Simulation summary

We ran HSE03 on Ti6CoZn [I4/mmm] and found that its total magnetic moment per atom is 0.13 μ_B/atom.
We ran HSE06 on LuTiZr$_6$ [P$\bar{6}$m2, #187] and found that its mean density of states in a window of roughly ±0.2 eV centred on E$_F$ is 0.482 states/eV per atom.
When Au2AgIn2Sn [R3m] (-2.4% biaxial strain in the (0001) plane) is calculated with r2SCAN, the volume is 22.7 A^3/atom.
We ran r2SCAN on a 2D sheet of TaMoS$_2$Se$_2$ (+2% uniaxial strain along a shortest lattice vector) and found that its mean density of states in a window of roughly ±0.2 eV centred on E$_F$ is 0.427 states/eV per atom, its strain-induced change in total energy is 4.323 meV atom⁻¹ and its σ$_{2D}$ (uniaxial, tensile positive) is 2.102 N/m.
We ran PET-OMAD-S (machine-learned potential) on PdCuZn$_4$ [C2/m, #12] and found that its formation energy per atom is -0.26 eV atom⁻¹.
When C3H9ClSi [P21/m] (at 1.5 GPa) is calculated with r2SCAN+D3(BJ), the volume is 9.5 A^3/atom. As measured, C3H9ClSi (P21/m) at ambient pressure has a volume of 11.72 Å³/atom (157 K, diffraction).
When TiWMn [I4mm, #107] is calculated with PBEsol, the volume is 13.8 A^3/atom.
We ran PBEsol on Sb$_2$S$_3$ [R$\bar{3}$c, #167] (at 0.5 GPa) (remark: doubtful: it relaxed to a cell whose proportions differ from the given one's by over 8%) and found that its conduction-band effective mass is 0.20 m₀.
When Ca2H3Br [P-3m1] (-0.8% uniaxial strain along [0001]) is calculated with HSE06+BSE, the n at 589 nm including e–h interaction is 2.415.
We ran r2SCAN on Ba$_2$Pt$_3$CuSn$_4$ [P$\bar{4}$m2, #115] and found that its mean density of states in a window of roughly ±0.2 eV centred on E$_F$ is 0.474 states/eV per atom.
When GaAlSe$_2$ [I4/mcm, #140] (+1% biaxial strain in the (001) plane) is calculated with PBEsol, the volume is 22.7 A^3/atom.
We ran PBEsol on Hf$_2$IrSi$_2$ [C2/m, #12] (at 2 GPa) and found that its mean density of states in a window of roughly ±0.2 eV centred on E$_F$ is 0.462 states/eV per atom.
We ran PBEsol on Mn$_3$N [P6$_3$22, #182] and found that its volume is 9.4 A^3/atom.
When WN2 [R-3m] is calculated with optB86b-vdW, the volume is 9.8 A^3/atom.
We ran HSE06 on Na2MnSnTe4 [P-4] and found that its reflectance (589 nm) is 26.79 %, its refractive index at 589 nm is 2.979, its optical extinction coefficient at a wavelength of 589 nm is 0.666, its refractive index at 193 nm is 1.827 and its optical extinction coefficient at a wavelength of 193 nm is 1.988.
We ran HSE06 on Cr$_4$ZrSe$_8$ [P$\bar{3}$m1, #164] (+2.25% biaxial strain in the (0001) plane, other dimensions held) and found that its calculated energy band gap is 0.00 eV.
We ran r2SCAN+rVV10 on TaRu [Cmcm] (remark: doubtful: it includes the strain energy of another functional's geometry) and found that its formation energy per atom is -0.26 eV atom⁻¹.
When CaRu$_2$S$_5$O [Cm, #8] (-2% uniaxial strain along [100]) is calculated with PBEsol, the mean density of states in a window of roughly ±0.2 eV centred on E$_F$ is 0.376 states/eV per atom, the strain-induced change in total energy is 2.017 meV atom⁻¹ and the tension-positive uniaxial stress is -1.906 GPa.
We ran rVV10 on C$_{14}$F$_8$S$_2$ [P2$_1$/c, #14] and found that its bulk modulus B is 14 GPa.
We ran HSE12+SOC on MgCa [Pm-3m] and found that its volume is 31.7 A^3/atom.
We ran SG4 on YGaSnSi [P4/mmm, #123] and found that its volume is 20.3 A^3/atom.
We ran PBEsol on Co$_4$CdIn$_3$ [P4/mmm, #123] (on the lattice of Co4ZnIn3) and found that its mean density of states in a window of roughly ±0.2 eV centred on E$_F$ is 0.578 states/eV per atom, its Voigt–Reuss–Hill shear modulus is 79.01 GPa, its Hill Young's modulus E$_H$ is 208.7 GPa, its elastic constant C$_{11}$ is 247.5 GPa, its elastic constant C$_{12}$ is 172.8 GPa and its elastic constant C$_{13}$ is 161.3 GPa.
We ran PBEsol on CuGa2SbSe2 [I-4m2] and found that its reflectance (589 nm) is 33.09 %, its refractive index at 589 nm is 3.574, its optical extinction coefficient at a wavelength of 589 nm is 0.666, its refractive index at 193 nm is 1.361 and its optical extinction coefficient at a wavelength of 193 nm is 2.262.
When Cr3Ni [Pm-3n] is calculated with AM05 (remark: doubtful: it includes the strain energy of another functional's geometry), the formation energy per atom is 0.05 eV atom⁻¹.